DFT results

| crystal | space group | system | functional | remark | result | measured |
|---|---|---|---|---|---|---|
| ZrGeO4 (zirconium orthogermanate) | #22 | - | MACE-MPA-0 (machine-learned potential) | - | average volume per atom 13 Å^3/atom | ZrGeO4 (I41/a): volume = 10.41 Å³/atom (diffraction) |
| BiSbSeTe2 | #12 | 2D form, thickness of 2 layers | HSE06@PBE | - | calculated direct band gap 0.759 eV | - |
| CdHgSeTe | #156 | - | LDA | without LO-TO splitting | highest Γ-point phonon frequency 182 1/cm | - |
| (110) Sn4Ge3 surface | #12 | 8.0 Å thick film | LDA (VWN) | doubtful: it includes the strain energy of another functional's geometry | surface formation energy 0.5 J/m2 | - |
| Pt4S3Se3Te2 | #6 | neutral Se monovacancy (VSe) (site 2 of 3), 24-atom host supercell, chemical potentials taken from the elemental phases | PBE+D3(BJ) | - | defect formation enthalpy ΔH_f 1.9 eV | - |
| (100) KLaPdO3 surface | #12 | 19.6 Å thick film | revPBE | - | E_vac − E_VBM 2.7 eV | - |
| ordered Si0.5Ge2.5N4 | #6 | - | MS2 | - | calculated largest eigenvalue gap in the neighborhood of the Fermi level 2.824 eV; calculated energy separation between the highest filled and lowest empty states 2.824 eV | - |
| GeSb2Se2Te2 | - | 2D form | GGA-PBE | - | a-axis lattice constant 4.145 angstrom; average nearest-neighbor distance 2.880 angstrom; distance between the outermost atomic planes 10.99 angstrom; mean bond length at the Ge site for 3-fold coordination 2.674 angstrom | - |
| CaRu2Ge2 | I4/mmm | - | GGA-PBE | - | a-axis lattice constant 4.285 angstrom; c-axis length 10.05 angstrom | - |
| PdSi (palladium monosilicide) | #59 | (001) slab, 15.0 Å thick film | GGA-PBEsol | - | surface formation energy 1.2 J/m2 | - |
| AlGaB10N10As2 | #1 | - | LDA | doubtful: it includes the strain energy of another functional's geometry | E_mix (ref. AlB5N5As and GaB5N5As, both Cm) -4.468 meV atom⁻¹ | - |
| ZnHgSTe | #156 | - | r²SCAN | - | average volume per atom 27 Å^3/atom | - |
| Ag3CuI4 | #215 | neutral interstitial O atom (O_i), 32-atom host supercell, chemical potentials taken from the elemental phases | vdW-DF-C09 | doubtful: it includes the strain energy of another functional's geometry | defect formation enthalpy ΔH_f 0.7 eV | - |
| InGaS2 | Pmn21 | - | GGA-PBEsol | - | a-axis lattice constant 3.797 angstrom; cell parameter along the b axis 10.20 angstrom; c-axis length 4.358 angstrom; D_calc 4.891 g/cm3; average nearest-neighbor distance 2.432 angstrom; minimum interatomic distance 2.338 angstrom | - |
| Zr2CSe | #166 | neutral interstitial N atom (N_i), calculated in a cell of 28 atoms | GGA-PBE | - | DOS within ~0.4 eV of E_F 0.310 states/eV per atom | - |
| CdAlGaSe4 | I-4 | - | PET-OMAD-S+D3(BJ) (machine-learned potential) | - | modulus of rigidity (Hill average) 21.40 GPa; Hill-averaged Young's modulus 54.72 GPa; C11 59.35 GPa; C12 27.01 GPa; C13 35.22 GPa; C33 57.64 GPa | - |
| LaYO3 (lanthanum yttriate) | #156 | neutral interstitial Li atom (Li_i), 30-atom host supercell, chemical potentials taken from the elemental phases | SevenNet-0 (machine-learned potential) | - | defect formation enthalpy ΔH_f 0.6 eV | - |
| TiSiC2 | #186 | - | GGA-PBEsol | - | hole effective mass m_h* harmonically averaged over directions 0.694 m0; modulus of rigidity (Hill average) 76.35 GPa; Hill-averaged Young's modulus 201.6 GPa; C11 344.4 GPa; C12 124.8 GPa | - |
| RuIrCu6Al8 | #65 | - | MACE-MPA-0 (machine-learned potential) | - | modulus of rigidity (Hill average) 55.68 GPa; Hill-averaged Young's modulus 148.1 GPa; Poisson's ratio ν_H in the Hill approximation 0.330 | - |
| Ca4In4SbAs3 | #160 | - | PET-OMAD-S (machine-learned potential) | - | θ_D from the mean sound velocity 271.7 K | - |
| (11-20) ordered In0.5Al0.5As surface | #156 | 6.2 Å thick film | r²SCAN | - | average nearest-neighbor distance 2.485 angstrom; film thickness (nucleus to nucleus) 4.762 angstrom; minimum interatomic distance 2.415 angstrom | - |
| RuNiAl4 | R-3m | (11-20) surface, 6.1 Å film | GGA-PBEsol | - | surface formation energy 1.6 J/m2 | - |
| galena (lead sulphide) | - | (110) slab, 10.6 Å thick film | GGA-PBE | - | E_vac − E_VBM 4.3 eV | PbS (Fm-3m): ionisation energy = 5 eV (photoemission threshold) |
| (11-20) TlAlPAs surface | #156 | 6.2 Å thick film | PET-OMAD-S (machine-learned potential) | - | surface formation energy 0.5 J/m2 | - |
| (100) η2-AlCu surface | - | 8.8 Å thick film | PET-OMAD-S (machine-learned potential) | - | surface formation energy 1.4 J/m2 | - |
| Sb4AsTe4Br | - | neutral Te monovacancy (VTe) (site 2 of 4) in a sheet, 20-atom host supercell, chemical potentials taken from the elemental phases | r²SCAN | doubtful: it includes the strain energy of another functional's geometry | defect formation enthalpy ΔH_f 1.2 eV | - |
| InSbSeTe2 | R3m | sheet, 1 layer | PBE+D3(BJ) | doubtful | E_vac − E_VBM 4.8 eV | - |
| Fe7Co5Ni2 | #65 | - | GGA-PBE | - | net spin moment 2.1 μB per atom | - |
| CaPbF4 | #11 | O at the F position (OF) (site 1 of 4), with 12.5% oxygen | PBE+D3 | - | total spin magnetic moment of the cell 0.989 Bohr magnetons; largest on-site spin moment 0.398 Bohr magnetons | - |
| NbSnS2 | #194 | - | r²SCAN | - | DOS within ~0.4 eV of E_F 0.331 states/eV per atom | - |
| ZrNi4As2 | #136 | - | GGA-PBE | - | DOS within ~0.4 eV of E_F 0.729 states/eV per atom | - |
| (100) ordered Si1.5Ge0.5C surface | #5 | 15.2 Å thick film | r²SCAN | - | conduction band minimum below the vacuum level 4.8 eV | - |